{"compound": "orthorhombic NiSi", "space_group": "Pnma", "system": "native silicon interstitial", "method": "DFT-r2SCAN", "remark": "with one Ni atom pushed out of its site", "volume that one added Si atom takes up [Å³]": 20.4}
{"compound": "C15 YIr2", "space_group": "Fd-3m", "method": "DFT-PBEsol", "volume [Å³/atom]": 18, "experimental value": "volume 17.75 Å³/atom (diffraction)"}
{"compound": "Sr4Sn3O10", "space_group": "I4/mmm", "system": "(001) surface", "method": "DFT-r2SCAN", "ionization energy [eV]": 4.7}
{"compound": "CoIn31Sn16Se16", "space_group": "P2", "method": "r2SCAN+rVV10", "largest atomic moment [μB]": 1.97, "magnetisation [T]": 0.00, "lead of parallel spins over the best other order [meV per magnetic atom]": -2}
{"compound": "orthorhombic PtSi", "space_group": "Pnma", "method": "DFT-r2SCAN", "volume [Å³/atom]": 15, "experimental value": "volume 14.79 Å³/atom (diffraction)"}
{"compound": "MnSc2O4", "space_group": "Fd-3m", "method": "DFT-r2SCAN", "volume [Å³/atom]": 12}
{"compound": "AgGa15Se40", "space_group": "P1", "method": "r2SCAN+rVV10", "density [g/cm³]": 4.99, "energy above competing phases [meV/atom]": 41, "cohesive energy [eV/atom]": 3.23}
{"compound": "HfZrCuSi4", "space_group": "Cmcm", "method": "DFT-r2SCAN", "shear modulus [GPa]": 100, "Young's modulus [GPa]": 241}